First-principles data

Q: What does DFT-r2SCAN give for the (102) facet of CaTe<sub>2</sub>O<sub>5</sub> (space group P4<sub>2</sub>/nbc, #133)?
A: The surface formation energy is 0.59 J/m2.

Q: What does DFT-r2SCAN give for the Y-Sc-Ru-Sn compound Y<sub>2</sub>Sc<sub>3</sub>RuSn<sub>2</sub> (space group P4/mmm, #123)?
A: The enthalpy of formation is -0.76 eV per atom.

Q: What does DFT-r2SCAN give for silver bismuth rhodium fluoride (Ag<sub>20</sub>Bi<sub>3</sub>RhF<sub>32</sub>) (space group I-42m, #121)?
A: The G is 8 GPa and the elastic modulus (E) is 23 GPa.

Task: estimate the HSEsol result for Cd11Zn4AlPTe15 (space group Cm).
Answer: magnetization M 0.00 Bohr magnetons per atom

Task: estimate the r²SCAN+U result for TiSnO4 (space group Pmma).
Answer: computed lowest direct bandgap 2.93 eV

Q: What does r²SCAN+rVV10 give for the (001) surface of Nb3F7 (space group I4/mmm)?
A: The surface formation energy is 0.18 J/m2.

Q: What does DFT-r2SCAN give for FeB (space group I41/amd)?
A: The site magnetic moment (max.) is 2.19 μ_B, the saturation magnetization is 1.52 T, the absolute value of the spin polarization at E<sub>F</sub> is 39 % and the magnetic energy difference ΔE = E<sub>other</sub> − E<sub>FM</sub> (lowest-energy other order) is 29 meV per magnetic atom.
Measurements on FeB (Pnma) find an ordered moment of 1.1 μB (for Fe, 4 K, magnetisation) and a saturation moment per atom of 0.56 μB (extrapolated to 0 K).

Task: estimate the DFT-r2SCAN result for TaFeGe (space group F-43m).
Answer: magnetization M 0.33 Bohr magnetons per atom

Task: estimate the DFT-r2SCAN result for barium ruthenium oxide (BaRuO<sub>4</sub>) (space group Pnma, #62).
Answer: magnetization M 0.00 Bohr magnetons per atom

Task: estimate the DFT-r2SCAN result for sodium rhenium oxide (Na<sub>3</sub>ReO<sub>5</sub>) (space group P3<sub>1</sub>21, #152).
Answer: theoretical density 4.71 g cm⁻³, decomposition energy (negative if stable) -9 meV atom⁻¹ and cohesive energy 4.72 eV per atom

Q: What does learned potential, on a structure that it relaxed and DFT didn't give for the (011) facet of MgNiTi<sub>3</sub>SnO<sub>10</sub> (space group P2/m, #10) (slab: large)?
A: The MLIP adsorption energy of OH at the MLIP-relaxed geometry, without DFT relaxation is 1.27 eV.

Task: estimate the r²SCAN+rVV10 result for radium tin oxide (RaSnO<sub>3</sub>) (space group Pm-3m, #221).
Answer: enthalpy of formation -2.47 eV per atom

Q: What does DFT-r2SCAN give for Ag<sub>4</sub>Mg<sub>8</sub>ZnAl<sub>3</sub>Te<sub>16</sub> (space group P-4m2, #115)?
A: The compression modulus is 41 GPa.

Task: estimate the r²SCAN for the defects, against the other code's G0W0 band edges result for K5DyO4 (space group Pmmn).
Answer: p-type pinning level above the G0W0 valence band edge 1.84 eV and n-type dopability limit E<sub>C</sub> − E<sub>F</sub> (E<sub>C</sub> from one-shot GW) -0.13 eV

Task: estimate the DFT-r2SCAN result for NiGaSi (space group Pnma).
Answer: magnetization M 0.00 Bohr magnetons per atom

Task: estimate the DFT-r2SCAN result for Dy6Co2Ga (space group Immm).
Answer: theoretical density 8.92 g cm⁻³ and decomposition energy (negative if stable) 17 meV atom⁻¹

Q: What does vdW-DF-cx give for GeNF (space group P-3m1, #164)?
A: The theoretical density is 4.38 g cm⁻³ and the decomposition energy (negative if stable) is 100 meV atom⁻¹.

Task: estimate the HSE06 with spin-orbit coupling result for thallium gallium telluride (TlGaTe<sub>2</sub>) (space group I4/mcm, #140).
Answer: computed VBM–CBM gap 0.72 eV
Experiment gives it a band gap of 0.84 eV (thermal gap from electrical transport).

Task: estimate the evGW0 from r²SCAN result for gallium aluminum nitride (GaAl<sub>2</sub>N<sub>3</sub>) (space group Cmc2<sub>1</sub>, #36).
Answer: minimum direct band gap (evGW0) 5.55 eV
In the lab, GaAl2N3 (alloy, P63mc) shows a band gap of 4.87 eV (film, optical transmittance and reflectance).

Task: estimate the DFT-r2SCAN result for the (011) facet of hafnium molybdenum nitride (HfMoN<sub>3</sub>) (space group Cmcm, #63).
Answer: surface formation energy 1.03 J/m2

Q: What does DFT-r2SCAN give for Tc6CoIr3 (space group P21/m)?
A: The G is 192 GPa and the elastic modulus (E) is 483 GPa.

Task: estimate the DFT-r2SCAN result for lithium vanadium oxide (LiVO<sub>3</sub>) (space group Pnma, #62).
Answer: G 30 GPa and elastic modulus (E) 77 GPa

Q: What does derived from HSE06, and from the study of a defect (r²SCAN, against HSE06's band edges) give for vanadium incorporated on the aluminum sublattice in monoclinic GaAlO<sub>3</sub> (space group C2/m, #12)?
A: The energy separation between the vanadium acceptor level and the closer band edge is 0.40 eV.

Q: What does DFT-r2SCAN give for nickel tantalum sulfide (NiTa<sub>24</sub>S<sub>49</sub>) (space group Cm, #8)?
A: The compression modulus is 39 GPa.

Q: What does DFT-r2SCAN give for LuScO3 (space group Pnma)?
A: The enthalpy of formation is -3.82 eV per atom.

Task: estimate the r²SCAN+rVV10 result for Rb<sub>2</sub>ZnSiO<sub>4</sub> (space group I-4, #82).
Answer: computed VBM–CBM gap 4.32 eV

Task: estimate the DFT-r2SCAN result for calcium molybdenum oxide (Ca<sub>3</sub>MoO<sub>6</sub>) (space group R-3, #148).
Answer: compression modulus 117 GPa

Task: estimate the DFT-r2SCAN result for K<sub>5</sub>Pt<sub>2</sub>H<sub>2</sub>S<sub>4</sub>O<sub>12</sub>ICl<sub>4</sub> (space group Cm, #8).
Answer: magnetization M 0.00 Bohr magnetons per atom

Task: estimate the r²SCAN+rVV10 result for K2Sr4Ti5O14Cl2 (space group Fmm2).
Answer: compression modulus 83 GPa

Q: What does DFT (LDA) give for praseodymium nickel rhodium arsenide (PrNiRhAs<sub>2</sub>) (space group P4/nmm, #129) (compare: mixture) (remark: 4f moments left out)?
A: The largest atomic magnetic moment in the local density approximation is 0.00 μ_B.

Task: estimate the r²SCAN+rVV10 result for LaYO<sub>2</sub>(O<sub>2</sub>) (space group P2<sub>1</sub>/m, #11).
Answer: magnetization M 0.00 Bohr magnetons per atom

Task: estimate the r²SCAN+rVV10 result for LiGeSi<sub>3</sub>As<sub>4</sub> (space group P2/m, #10).
Answer: enthalpy of formation -0.19 eV per atom